* Mo<sub>3</sub>NbHf<sub>2</sub>N<sub>6</sub> in P-62m, #189: PET-OMat-S (machine-learned potential) transverse elastic wave velocity in the polycrystal 4.216 km/s, Debye temperature from elastic wave velocities 630.0 K
* copper monoxide in P4<sub>2</sub>/mmc, #131, (101) face, 5.1 Å thick film: GGA-PBE E<sub>vac</sub> − E<sub>F</sub> 5.6 eV [lab value: CuO (C2/c): work function = 5.34 eV (photoelectric threshold of semiconductor, surface possibly not fully clean)]
* MnP-type PdGe in Pnma: optB88-vdW ΔH<sub>f</sub> -0.3 eV/atom
* ordered Al<sub>0.25</sub>In<sub>0.75</sub>P<sub>0.5</sub>As<sub>0.25</sub>Sb<sub>0.25</sub> in Pmm2, #25: GGA-PBEsol volume per atom 27 Å3/atom
* Al<sub>2</sub>NP in P3m1, #156, (11-20) face, 8.6 Å thick film: LDA calculated direct gap E<sub>g</sub>,dir 1.033 eV
* Al<sub>5</sub>Ni<sub>4</sub>Co in P4/m, #83, (110) face, 9.1 Å thick film: MACE-MPA-0 (machine-learned potential) specific surface energy 2.2 J m-2
* m-zirconium oxide, (001) face, 7.8 Å thick film: LDA (remark: doubtful: it includes the strain energy of another functional's geometry) specific surface energy 1.8 J m-2 [lab value: ZrO2 (monoclinic, P21/c): mean surface energy = 2.9 J/m² (surface enthalpy, hydrated surface, averaged over facets, calorimetry on nanoparticles)]
* VTiO<sub>4</sub> in P-42<sub>1</sub>m, #113, (100) face, 4.6 Å thick film: vdW-DF-cx net spin moment 0.2 Bohr magnetons per atom
* CdHgSTe in P3m1, (11-20) surface, 4.4 Å film: GGA-PBEsol average nearest-neighbor distance 2.521 Å, film thickness t from the outermost nuclear positions 3.092 Å, min. internuclear distance 2.440 Å
* Cd2Zn2Te3Se in R3m: GGA-PBE (remark: doubtful: it includes the strain energy of another functional's geometry) ΔH<sub>f</sub> -0.5 eV/atom
* trimagnesium diphosphide in Pn-3m, #224, (111) face, 10.4 Å thick film: GGA-PBEsol specific surface energy 0.5 J m-2
* NiPtGe<sub>2</sub> in Pmc2<sub>1</sub>, #26, (010) face, 17.9 Å thick film: PET-OMat-S (machine-learned potential) specific surface energy 1.4 J m-2
* SiGe in Cm, (010) surface, 5.9 Å film, hydrogen-capped: GGA-PBE (remark: doubtful: it includes the strain energy of another functional's geometry) γ (relative to bulk and molecular H<sub>2</sub>) 0.237 J m-2
* Si2N2O in Cmc21: GGA-PBE volume per atom 12 Å3/atom [lab value: volume = 11.76 Å³/atom (diffraction)]
* Ru<sub>2</sub>ThGe<sub>2</sub> in I4/mmm, #139: GGA-PBEsol volume per atom 18 Å3/atom
* SnCoNa<sub>2</sub>O<sub>4</sub> in C2/m, #12, Sb on the Co site (SbCo), substitution level 1/4: GGA-PBE (remark: doubtful) substitution energy 0.8 eV
* ordered Ga<sub>0.5</sub>Al<sub>0.5</sub>Sb in R3m, #160, neutral antisite Ga on the Sb sublattice (GaSb) (next to 3 Al and 1 Ga), periodic cell with 28 atoms: r²SCAN calculated largest eigenvalue gap in the neighborhood of the Fermi level 0.303 eV, calculated ε(lowest unoccupied) − ε(highest occupied) 0.000 eV
* MoW<sub>2</sub>S<sub>6</sub> in Cm, #8: PBE+D3(BJ) calculated direct gap E<sub>g</sub>,dir 1.532 eV
* ordered BaZn<sub>0.75</sub>Cd<sub>0.25</sub>OSe in Pm, #6: PW91 effective mass of electrons 0.32 m₀
* antiperovskite Ca<sub>3</sub>NBi, Sn on the Bi site (SnBi), 25% Sn-doped: r²SCAN calculated largest eigenvalue gap in the neighborhood of the Fermi level 0.506 eV, calculated ε(lowest unoccupied) − ε(highest occupied) 0.000 eV
* ZnLiAg2 in P4/mmm, #123: GGA-PBEsol volume per atom 15 Å3/atom
* Al<sub>2</sub>GaAs<sub>2</sub>P in P3m1, #156, (11-20) face, 5.9 Å thick film: r²SCAN E<sub>vac</sub> − E<sub>VBM</sub> 5.6 eV
* α-quartz germanium oxide in P3<sub>2</sub>21, #154, (0001) face, 9.5 Å thick film: GGA-PBE electron affinity (EA) 4.6 eV
* Mg2Cd2SeTe3 in Pmmm: r²SCAN unit-cell edge length a 4.159 Å, lattice constant b 5.957 Å, c-axis length 8.413 Å